DFT results

tetragonal V<sub>7</sub>Cr (No. 139), ε<sub>biax</sub> = +3% in the (001) plane, all other strains zero | r²SCAN (remark: without LO-TO splitting) | maximum zone-center phonon frequency (no LO-TO splitting): 261 cm⁻¹
tetragonal WAu<sub>2</sub>Ag (No. 123) | HSE (remark: without LO-TO splitting) | maximum zone-center phonon frequency (no LO-TO splitting): 161 cm⁻¹
NbMnFeSn (F-43m) | PET-OMat-S (machine-learned potential) (remark: without LO-TO splitting) | maximum zone-center phonon frequency (no LO-TO splitting): 252 cm⁻¹
tetragonal TaNbAl<sub>6</sub> (No. 123) | r²SCAN (remark: without LO-TO splitting) | maximum zone-center phonon frequency (no LO-TO splitting): 350 cm⁻¹
tetragonal RuCoNiAl<sub>3</sub> (No. 99) | HSE (remark: without LO-TO splitting) | maximum zone-center phonon frequency (no LO-TO splitting): 416 cm⁻¹
triclinic BaAu<sub>2</sub>SiS<sub>3</sub>Se (No. 1) | GGA-PBEsol (remark: without LO-TO splitting) | maximum zone-center phonon frequency (no LO-TO splitting): 493 cm⁻¹
rhombohedral ZrTiCSe (No. 160) | PET-OMat-S (machine-learned potential) (remark: without LO-TO splitting) | maximum zone-center phonon frequency (no LO-TO splitting): 545 cm⁻¹
cubic SrGeBr<sub>6</sub> (No. 225) | PET-MAD-S 1.6 (machine-learned potential) (remark: without LO-TO splitting) | maximum zone-center phonon frequency (no LO-TO splitting): 210 cm⁻¹
ZrTiNbN3 (P3m1) | r²SCAN (remark: without LO-TO splitting) | maximum zone-center phonon frequency (no LO-TO splitting): 557 cm⁻¹
La2Co2SnSi (P4mm) | r²SCAN (remark: without LO-TO splitting) | maximum zone-center phonon frequency (no LO-TO splitting): 281 cm⁻¹
Lu2In3Ga3N8 (P3m1) | GGA-PBEsol (remark: without LO-TO splitting) | maximum zone-center phonon frequency (no LO-TO splitting): 685 cm⁻¹
Ga2Al2As3Sb (C2), -1% biaxial strain in the (001) plane | GGA-PBEsol (remark: without LO-TO splitting) | maximum zone-center phonon frequency (no LO-TO splitting): 354 cm⁻¹
monoclinic GeClBr (No. 12), external pressure of 2 GPa | r2SCAN+rVV10 (remark: without LO-TO splitting) | maximum zone-center phonon frequency (no LO-TO splitting): 265 cm⁻¹
trigonal Hf<sub>2</sub>SnSSe<sub>5</sub> (No. 156) | r2SCAN+D3(BJ) (remark: without LO-TO splitting) | maximum zone-center phonon frequency (no LO-TO splitting): 301 cm⁻¹
rhombohedral YGaH<sub>6</sub> (No. 166), biaxial ε<sub>∥</sub> = -1%, (0001) plane | PET-OMAD-S (machine-learned potential) (remark: without LO-TO splitting) | maximum zone-center phonon frequency (no LO-TO splitting): 1559 cm⁻¹
orthorhombic V<sub>5</sub>Fe (No. 65) | r²SCAN (remark: without LO-TO splitting) | maximum zone-center phonon frequency (no LO-TO splitting): 321 cm⁻¹
Bi2WO6 (Aea2) | r²SCAN (remark: without LO-TO splitting) | maximum zone-center phonon frequency (no LO-TO splitting): 990 cm⁻¹ [measured: Bi2WO6 (orthorhombic Aurivillius, Pca21): highest zone-centre phonon 816 cm⁻¹ (powder, 300 K, Raman)]
rhombohedral Ba<sub>3</sub>SiS<sub>4</sub>O (No. 160), constrained to the Ba<sub>3</sub>GeS<sub>4</sub>O lattice | r²SCAN (remark: without LO-TO splitting) | maximum zone-center phonon frequency (no LO-TO splitting): 882 cm⁻¹
trigonal HfCrSi<sub>2</sub>C<sub>4</sub> (No. 156) | GGA-PBEsol (remark: without LO-TO splitting) | maximum zone-center phonon frequency (no LO-TO splitting): 769 cm⁻¹
orthorhombic CdBe<sub>3</sub>S<sub>3</sub>Se (No. 25) | SevenNet-l3i5+D3(BJ) (machine-learned potential) (remark: without LO-TO splitting) | maximum zone-center phonon frequency (no LO-TO splitting): 621 cm⁻¹
hexagonal Mg<sub>2</sub>CoSn (No. 194), +2% [11-20] uniaxial strain, lateral dimensions fixed | GGA-PBEsol (remark: without LO-TO splitting) | maximum zone-center phonon frequency (no LO-TO splitting): 282 cm⁻¹
hexagonal HfCu<sub>2</sub> (No. 191) | r²SCAN (remark: without LO-TO splitting) | maximum zone-center phonon frequency (no LO-TO splitting): 242 cm⁻¹
cubic BAs (F-43m), +3% uniaxial strain along [001] | DFT-LDA (remark: without LO-TO splitting) | maximum zone-center phonon frequency (no LO-TO splitting): 691 cm⁻¹ [measured: unstrained BAs (zinc blende, F-43m): highest zone-centre phonon 698 cm⁻¹ (single crystal, 294 K, Raman spectroscopy)]
cubic Ba2BiTaO6 (Fm-3m) | HSE (remark: without LO-TO splitting) | maximum zone-center phonon frequency (no LO-TO splitting): 821 cm⁻¹
MgAuCuSn (F-43m), on the lattice of MgNiCuSn | GGA-PBEsol (remark: without LO-TO splitting) | maximum zone-center phonon frequency (no LO-TO splitting): 291 cm⁻¹
tetragonal BeS (No. 136), biaxial ε<sub>∥</sub> = +3%, (001) plane | r²SCAN (remark: without LO-TO splitting) | maximum zone-center phonon frequency (no LO-TO splitting): 602 cm⁻¹
rhombohedral Pb<sub>4</sub>CdSTe<sub>4</sub> (No. 166), under uniaxial strain of +3% in the [1-100] direction | r²SCAN (remark: without LO-TO splitting) | maximum zone-center phonon frequency (no LO-TO splitting): 188 cm⁻¹
rhombohedral SrTl<sub>2</sub>O<sub>2</sub> (No. 166) | rev-vdW-DF2 (remark: without LO-TO splitting) | maximum zone-center phonon frequency (no LO-TO splitting): 409 cm⁻¹
monoclinic Cs<sub>2</sub>MoO<sub>2</sub>S<sub>2</sub> (No. 15), biaxial ε<sub>∥</sub> = -3.6%, (001) plane | r²SCAN (remark: without LO-TO splitting) | maximum zone-center phonon frequency (no LO-TO splitting): 887 cm⁻¹
rhombohedral IrNiSn<sub>4</sub> (No. 166) | HSE12s (remark: without LO-TO splitting) | maximum zone-center phonon frequency (no LO-TO splitting): 182 cm⁻¹
trigonal Cu<sub>2</sub>Al<sub>3</sub> (No. 164) | PET-OMAD-S (machine-learned potential) (remark: without LO-TO splitting) | maximum zone-center phonon frequency (no LO-TO splitting): 343 cm⁻¹
monoclinic PbNb<sub>2</sub>O<sub>6</sub> (No. 12), biaxial ε<sub>∥</sub> = +3%, (001) plane | AM05 (remark: without LO-TO splitting) | maximum zone-center phonon frequency (no LO-TO splitting): 822 cm⁻¹